Calculated properties

With PBEsol, we obtain for rhombohedral scandium aluminum nitride (ScAl3N4) in No. 160 ((11-20)-plane biaxial strain: -1.5%) a volume of 11.2 Å³/atom.
Calculations on triclinic C20H16Br2 in No. 2 with HSE06+D3 yield a volume of 10.7 Å³/atom. As measured, it has a volume of 10.60 Å³/atom (133 K, diffraction).
Calculations on trigonal S2SeTeW2 in No. 156 ((0001)-plane biaxial strain: -1%) with rev-vdW-DF2 yield a volume of 19.9 Å³/atom.
Calculations on orthorhombic diindium tritelluride (In2Te3) in No. 36 with PET-MAD-S 1.6+D3(BJ) (machine-learned potential) yield a volume of 33.6 Å³/atom. Experimentally, In2Te3 (F-43m) has a volume of 35.18 Å³/atom (diffraction).
Calculations on trigonal tungsten molybdenum selenide (WMoSe6) in No. 156 with PET-OMAD-S (machine-learned potential) yield a volume of 29.9 Å³/atom.
Calculations on tetragonal chromium palladium telluride (CrPd5Te) in No. 123 with r2SCAN yield a volume of 16.9 Å³/atom.
Calculations on tetragonal Zr-Pd-Ga compound ZrPd5Ga in No. 123 (uniaxially strained by +2% along [001]) with HSE06 yield a volume of 16.2 Å³/atom.
With r2SCAN, we obtain for monoclinic hafnium gallium oxide (Hf7Ga2O6) in No. 12 a volume of 14.1 Å³/atom.
With PET-OMAD-S (machine-learned potential), we obtain for cubic Cs2H6Si in No. 225 (uniaxially strained by -2% along [001]) a volume of 16.1 Å³/atom.
Calculations on rhombohedral BGaIn3Sb5 in No. 160 (uniaxially strained by -2% along [0001]) with PBEsol yield a volume of 29.7 Å³/atom.
Calculations on trigonal NiO6SSr in No. 149 ((0001)-plane biaxial strain: +1%) with PET-OMAD-S (machine-learned potential) yield a volume of 11.5 Å³/atom.
Calculations on Cu3Au-type Pt3V with MEAM (force field) yield a volume of 14.4 Å³/atom. As measured, it has a volume of 14.59 Å³/atom (diffraction).
With MACE-MPA-0 (machine-learned potential), we obtain for rhombohedral tungsten niobium vanadium carbide (WNbV2C3) in No. 160 a volume of 11.0 Å³/atom.
Calculations on Ta4CoFe3 in P4/mmm with PET-OMat-S (machine-learned potential) yield a volume of 14.4 Å³/atom.
With vdW-DF2, we obtain for Mg6SnAl in P4/mmm (+1.5% biaxial strain in the (100) plane) a volume of 23.2 Å³/atom.
Calculations on CaOsCoC2 in I-4m2 with r2SCAN yield a volume of 13.1 Å³/atom.